Simulation summary

## Sn2Al2GaRhSc3(010) in Amm2, 17.9-Å-thick slab
PET-OMat-S (machine-learned potential) results
surface energy: 0.96 J/m²

## GaPd in P213, Sn atom occupying a Ga lattice site (SnGa), 1 of 16 replaced
r²SCAN results
substitution energy: 0.46 eV

## CdI2-type HfS2, Re atom occupying a Hf lattice site (ReHf), 1 of 9 replaced
r2SCAN+rVV10 results
net spin moment of the cell: 3 μB

## Mo2CoNiSi2 in R3m, Sb substituting for Si (4-fold site), 1 in 8
r2SCAN+rVV10+SOC results
density of states within about 0.4 eV of the Fermi level: 0.902 states/eV per atom

## rutile IrO2, As atom occupying an O lattice site (AsO), 1 of 16 replaced
r²SCAN results
lattice constant a: 4.581 Å
lattice constant c: 3.207 Å
mean distance from the doped site to its 3 nearest neighbours: 2.196 Å
change in volume per atom: 5.622 %

## Ir5V in Cmmm
GGA-PBEsol results
lowest optical phonon at the zone centre (negative if imaginary): 115.2 cm⁻¹

## Ni2Mo2NbTi7 in I4mm
r2SCAN+rVV10 results
formation energy: -0.11 eV per atom

## InNiLa3S7 in P63, Sb atom occupying a S lattice site (SbS) (site 1 of 3), 1 of 14 replaced
MACE-MPA-0 (machine-learned potential) results
remark: not the ground state
substitution energy: 3.19 eV

## Rb4MnBr6 in R-3c
r2SCAN+rVV10 results
calculated widest gap near the Fermi level: 3.514 eV
calculated gap between filled and empty levels: 3.514 eV

## Sb2Se3 in P21/c
rVV10 results
volume: 29.4 Å³ per atom
measured: Sb2Se3 (Pnma): volume = 27.09 Å³/atom (diffraction)

## Al6NAsSb4 in C2, Bi atom occupying a Sb lattice site (BiSb) (site 1 of 4), 1 of 16 replaced
r²SCAN results
substitution energy: 0.73 eV

## FeTi3S6 in P-31c, neutral Ti vacancy (VTi) (site 2 of 2), simulation box of 40 atoms
GGA-PBEsol results
density of states within about 0.4 eV of the Fermi level: 0.622 states/eV per atom
spin polarisation near the Fermi level: -2.76 %
net spin moment of the cell: 3.667 μB
largest spin moment on one atom: 2.388 μB

## TiSi2-type Al2Ru
HSE12s results
calculated band gap: 0.51 eV
measured: band gap = 0.3 eV (polycrystal, 95% dense, Arrhenius fit of resistivity above 500 K)

## Zn3Hg2Se5(100) in Imm2, 8.2-Å-thick slab
HSE results
mean distance to the nearest neighbour: 2.458 Å
distance between the film's outermost nuclei: 6.823 Å
shortest distance between two atoms: 2.400 Å

## PdSiS3 in C2/m
HSE results
median energy of the optical transitions: 6.562 eV

## hexagonal YGaO3 in P63cm, Re substituting for Ga, 1 in 6
r2SCAN+rVV10 results
calculated widest gap near the Fermi level: 1.074 eV
calculated gap between filled and empty levels: 1.074 eV

## SnSr5Se6 in C2/m
GGA-PBEsol results
bulk modulus: 47 GPa

## Ni3PdTiZr2As4 in Pm, Pt atom occupying a Pd lattice site (PtPd), 1 of 4 replaced
HSE results
calculated gap between filled and empty levels: 0.000 eV

## AgAuSc in P4/nmm
optB88-vdW results
density of states within about 0.2 eV of the Fermi level: 0.338 states/eV per atom

## SnIn2CdP4 in I-42m
PET-OMat-S (machine-learned potential) results
shear modulus (Hill average): 31.19 GPa
Young's modulus (Hill average): 79.19 GPa
elastic constant C11: 84.58 GPa
elastic constant C12: 43.04 GPa
elastic constant C13: 44.09 GPa
elastic constant C33: 83.53 GPa

## Al2PtSr in R-3m, neutral B interstitial (B_i), 32-atom cell, μ_i = μ_i(pure element)
r2SCAN+rVV10 results
formation energy: 0.57 eV

## NiFe3(0001) in R-3m, 5.7-Å-thick slab
HSE results
density of states within about 0.2 eV of the Fermi level: 0.188 states/eV per atom
spin polarisation near the Fermi level: -7.04 %
largest spin moment on one atom: 3.339 μB

## Fe2Co2Ni in I4mm, (100) surface, 4.9 Å film
HSEsol results
calculated band gap: 0.00 eV

## CrTiN in P4/nmm, neutral N vacancy (VN), simulation box of 24 atoms
HSE results
density of states within about 0.4 eV of the Fermi level: 0.396 states/eV per atom